C8H6Cl2Cu2N4 (P21/c): theory against experiment

### Volume
| source | value | notes |
|---|---|---|
| r2SCAN+rVV10 | 11.31 Å³/atom | calculated |
| expt. | 11.96 Å³/atom | 296 K, diffraction |